Computed values

compound & space group & lab value & functional & remark & result \\
\hline
blue bronze K3Mo10O30 & - & - & r2SCANh & - & lattice constant a 18.466 angstrom; cell length b 7.512 angstrom; lattice constant c 9.992 angstrom; angle β between lattice vectors a and c 118.79 degrees \\
orthorhombic LaScO3 & Pnma & a = 5.794, b = 8.095, c = 5.678 Å (295 K, on the paper's own axes) & RPBE & - & lattice constant a 5.887 angstrom; cell length b 8.226 angstrom; lattice constant c 5.739 angstrom \\
monoclinic PbCrO4 & - & b = 7.406 Å (4.5 K, time-of-flight neutron powder diffraction, on the paper's own axes) & vdW-DF-cx & - & lattice constant a 6.772 angstrom; cell length b 7.420 angstrom; lattice constant c 8.710 angstrom; angle β between lattice vectors a and c 127.21 degrees \\
tetragonal ThOS & P4/nmm & a = 3.973, c = 6.733 Å (PbFCl type, single crystal) & MS2 & - & lattice constant a 3.953 angstrom; lattice constant c 6.736 angstrom \\
rock-salt LaS & Fm-3m & a = 5.86 Å (NaCl type) & HSE06+D3 & - & lattice constant a 5.771 angstrom \\
tetragonal V5Si3 & - & a = 9.41, c = 4.747 Å (W5Si3 type) & vdW-DF2 & - & lattice constant a 9.531 angstrom; lattice constant c 4.807 angstrom \\
triclinic NbI5 & P-1 & a = 7.591, b = 10.322, c = 6.977 Å (X-ray diffraction, on the paper's own axes) & DFT-PBEsol & - & lattice constant a 6.996 angstrom; cell length b 7.526 angstrom; lattice constant c 10.197 angstrom; unit cell angle ∠(b, c) 108.95 degrees; angle β between lattice vectors a and c 90.92 degrees; lattice angle γ 116.41 degrees \\
Ca2Mg5Si8O22(OH)2 & C2/m & - & RPBE & - & lattice constant a 10.158 angstrom; cell length b 18.450 angstrom; lattice constant c 5.400 angstrom; angle β between lattice vectors a and c 103.77 degrees \\
rhombohedral CrBr3 & - & a = 6.27, c = 18.269 Å (rhombohedral layered, 300 K, hexagonal setting, X-ray powder diffraction) & r2SCAN0 & - & lattice constant a 6.371 angstrom; lattice constant c 19.252 angstrom \\
orthorhombic Bi2I4O13 & P212121 & a = 5.683, b = 12.394, c = 16.849 Å (163 K, diffraction, on the paper's own axes) & vdW-DF-cx & - & lattice constant a 5.641 angstrom; cell length b 12.299 angstrom; lattice constant c 16.850 angstrom \\
cubic HgF2 & Fm-3m & a = 5.54 Å (fluorite type) & rev-vdW-DF2 & - & lattice constant a 5.592 angstrom \\
InF3 & R-3c & a = 5.419, c = 14.43 Å (VF3 type) & DFT (r2SCAN) & - & lattice constant a 5.326 angstrom; lattice constant c 14.576 angstrom \\
ilmenite MgTiO3 & - & a = 5.057, c = 13.903 Å (powder X-ray diffraction) & revTPSS & - & lattice constant a 5.074 angstrom; lattice constant c 13.904 angstrom \\
tetragonal ordered In0.5Al0.5P & I-42d & - & rVV10 & - & lattice constant a 5.746 angstrom; lattice constant c 11.430 angstrom \\
NaCl-type LiI & - & a = 6 Å (rock salt, X-ray diffraction) & B3LYP & - & lattice constant a 6.124 angstrom \\
B1 AgBr & - & a = 5.775 Å & revPBE+D3 & - & lattice constant a 5.713 angstrom \\
1T-SnSe2 & - & a = 3.811, c = 6.137 Å (powder X-ray diffraction) & DFT (LDA) & - & lattice constant a 3.801 angstrom; lattice constant c 5.889 angstrom \\
orthorhombic CoFe2O4 & Imma & - & PBE+D3 & D3 may have made this false & lattice constant a 5.904 angstrom; cell length b 5.804 angstrom; lattice constant c 8.324 angstrom \\
hexagonal CeCo3B2 & P6/mmm & a = 5.057 Å (298 K) & optB88-vdW & - & lattice constant a 5.045 angstrom; lattice constant c 3.019 angstrom \\
tetragonal CaC2 & I4/mmm & a = 3.89, c = 6.38 Å & RPBE & - & lattice constant a 3.964 angstrom; lattice constant c 6.447 angstrom \\
orthorhombic K2SO4 & - & a = 7.451, b = 5.75, c = 10.04 Å (200 K, diffraction, on the paper's own axes) & PBE+D3 & - & lattice constant a 7.482 angstrom; cell length b 5.771 angstrom; lattice constant c 10.090 angstrom \\
monoclinic P2Se5 & P21/c & - & r2SCAN+D4 & - & lattice constant a 6.979 angstrom; cell length b 20.546 angstrom; lattice constant c 5.814 angstrom; angle β between lattice vectors a and c 113.95 degrees \\
α-Ti & - & a = 2.95, c = 4.72 Å & revTPSS & - & lattice constant a 2.913 angstrom; lattice constant c 4.616 angstrom \\
orthorhombic DyFeO3 & - & a = 5.304, b = 5.598, c = 7.624 Å (orthorhombic perovskite, powder, 300 K, Pbnm setting, x-ray diffraction, on the paper's own axes) & PBE+U & - & lattice constant a 5.648 angstrom; cell length b 7.704 angstrom; lattice constant c 5.318 angstrom \\
orthorhombic BaZnOS & Cmcm & a = 3.962, b = 12.854, c = 6.117 Å (240 K, diffraction, on the paper's own axes) & vdW-DF3-opt2 & - & lattice constant a 3.932 angstrom; cell length b 12.859 angstrom; lattice constant c 6.083 angstrom \\
monoclinic LiSrBO3 & P21/c & a = 6.476, b = 6.684 Å (diffraction, on the paper's own axes) & hybrid DFT (HSE06) & - & lattice constant a 6.596 angstrom; cell length b 6.638 angstrom; lattice constant c 7.795 angstrom; angle β between lattice vectors a and c 123.76 degrees \\
NaBH4 & P42/nmc & a = 4.332 Å (low-temperature tetragonal, below 190 K, X-ray diffraction) & DFT (r2SCAN) & - & lattice constant a 4.283 angstrom; lattice constant c 5.791 angstrom \\
corundum-type Mg4Nb2O9 & - & a = 5.161, c = 14.028 Å (diffraction) & hybrid DFT (HSE06) & - & lattice constant a 5.152 angstrom; lattice constant c 13.994 angstrom \\
hexagonal Pd2Ge & P-62m & a = 6.673, c = 3.386 Å (Fe2P type) & DFT (r2SCAN) & - & lattice constant a 6.661 angstrom; lattice constant c 3.529 angstrom \\
monoclinic CuNb3O8 & P21/c & a = 7.536 Å (powder X-ray diffraction, on the paper's own axes) & r2SCAN+rVV10 & - & lattice constant a 7.485 angstrom; cell length b 5.038 angstrom; lattice constant c 15.245 angstrom; angle β between lattice vectors a and c 107.43 degrees \\
FeSi-type PtAl & - & a = 4.863 Å (FeSi type, powder XRD with LaB6 standard) & OFR2 & - & lattice constant a 4.867 angstrom \\
tetragonal Be4B & P4/nmm & a = 3.369, c = 7.05 Å (diffraction) & LAK & - & lattice constant a 3.349 angstrom; lattice constant c 7.003 angstrom \\